Calculated properties

CaSnSiO5 [C2/c]
functional: AM05
a-axis length: 6.729 Å
b: 8.907 Å
unit-cell parameter c: 7.197 Å
β: 113.64 degrees
lab value: a = 6.668 Å (X-ray diffraction, on the paper's own axes)